DFT results

According to PET-OMat-S (machine-learned potential), the Fe-Pt-Pd-Ni compound FePtPdNi [Pmmm, orthorhombic] (+2.4% biaxial strain in the (010) plane, other dimensions held) has an energy relative to the unstrained cell of 17.80 meV/atom and a mean in-plane stress, positive in tension of 8.436 GPa.

According to DFT-PBEsol, the scandium gallium nitride ScGa2N3 [Imm2, orthorhombic] has an elastic Debye temperature of 508.1 K.

Measurements on FeNi3 (Pm-3m) find an ordered moment of 2.99 μB (Cu3Au type, for Fe, ordered state). According to rSCAN, L12 FeNi3 [Pm-3m, cubic] has a density of states within about 0.2 eV of the Fermi level of 0.591 states/eV per atom, a spin polarisation near the Fermi level of -54.48 % and a largest spin moment on one atom of 3.165 μB.

According to DFT (r2SCAN), Ti3AlC2 [P63/mmc] has a volume of 13 Å³/atom.

At the DFT-PBE level, AlBiLuO6Sc [R3, rhombohedral] (remark: doubtful) shows a mean distance from the Lu site to its 6 nearest neighbours of 2.227 Å.

At the PBEsol0 level, Al2AsSb [P3m1, trigonal] (+2% uniaxial strain along [1-100]) shows a theoretical smallest direct gap of 1.584 eV.

According to DFT-PBE, the niobium molybdenum nitride NbMoN2 [P-6m2, hexagonal] has a density of states within about 0.2 eV of the Fermi level of 0.478 states/eV per atom and a mean Fermi velocity of 3.773 10⁵ m/s.

According to MACE-MPA-0 (machine-learned potential), the Pt-Zn-Al-In compound Pt3Zn3AlIn [Amm2, orthorhombic] has a bulk modulus of 126 GPa.

According to LDA (VWN), NbW [Pm-3m] (at 12 GPa) (remark: doubtful: it includes the strain energy of another functional's geometry) has an enthalpy relative to the Cmmm structure of 12.83 meV/atom.

According to DFT-PBEsol, the Ni-Al compound NiAl7 [P-6m2, hexagonal] (+1.5% biaxial strain in the (0001) plane) has a volume of 16 Å³/atom.

At the DFT-PBEsol level, the lanthanum titanium indium oxide La2TiInO6 [R-3, rhombohedral] shows a formation energy of -2.9 eV/atom.

At the PET-OMat-S (machine-learned potential) level, the gallium scandium oxide GaScO3 [R-3, rhombohedral] (+1.5% uniaxial strain along [11-20], other dimensions held) shows an energy relative to the unstrained cell of 2.392 meV/atom and a uniaxial stress, positive in tension of 4.607 GPa.

In the lab, Cs2AgFeCl6 (Fm-3m) shows an ordered moment of 3.5 μB (for Fe, 1.5 K, neutron powder diffraction). At the DFT-PBEsol level, Cs2AgFeCl6 [P4/mmm] shows a largest spin moment on one atom of 3.720 μB.

In experiments on TaVO5 (Pnma) at ambient pressure, the volume is 16.19 Å³/atom (diffraction). According to DFT-PBE, the tantalum vanadium oxide TaVO5 [I4mm, tetragonal] (at 8 GPa) has a volume of 16 Å³/atom.

According to PET-OMat-S (machine-learned potential), CN2Ta2Ti [P-3m1, trigonal] has a shear modulus (Hill average) of 128.6 GPa, a Young's modulus (Hill average) of 335.2 GPa, an elastic constant C11 of 453.8 GPa, an elastic constant C12 of 190.1 GPa, an elastic constant C13 of 217.8 GPa and an elastic constant C33 of 398.4 GPa.

According to DFT (LDA), Cl7IPb4 [Pm, monoclinic] (remark: doubtful) has a lattice constant c of 9.052 Å and a mean distance from the Pb site to its 9 nearest neighbours of 3.105 Å.

According to DFT-PBE, a sheet of hafnium selenide HfSe2 (-0.8% biaxial strain in its plane) has an electron affinity of 5.1 eV.

At the DFT (r2SCAN) level, Mg2MoP2F [P-6m2] (remark: doubtful: it includes the strain energy of another functional's geometry) shows a formation energy of -1.1 eV/atom.

According to hybrid DFT (HSE06), Al2CS [P3m1, trigonal] has a theoretical band gap of 2.5 eV.

According to MACE-MPA-0 (machine-learned potential), CaOsO2S [P4/mmm] (remark: doubtful: it relaxed to a cell whose proportions differ from the given one's by over 8%) has an elastic constant C44 of 24.19 GPa, a Poisson's ratio (Hill average) of 0.347, a longitudinal speed of sound in a polycrystal of 5.696 km/s, a transverse speed of sound in a polycrystal of 2.754 km/s and an elastic Debye temperature of 374.9 K.

According to DFT (r2SCAN), ZnSnP2 [I-42d] (on the lattice of ZnGeP2) has a hole mass (harmonic mean over directions) of 0.211 m_e.

At the DFT-PBEsol level, the zinc chloride ZnCl2 [Pna2_1, orthorhombic] (-2.4% uniaxial strain along [010]) shows a longest distance from Zn to its first shell of neighbours of 2.270 Å and a mean transverse strain of 0.489 %.

At the DFT-PBEsol level, Ga5As4Sb [R3m] (-2.4% uniaxial strain along [0001]) shows a lattice constant c of 48.68 Å, a density of 5.438 g/cm³, a mean distance to the nearest neighbour of 2.441 Å, a shortest distance from Sb to its first shell of neighbours of 2.554 Å, a longest distance from Sb to its first shell of neighbours of 2.607 Å and a mean transverse strain of 0.522 %.

At the GW (G₀W₀@PBE) level, AlAsGaP [Pm, monoclinic] shows a theoretical band gap of 1.8 eV.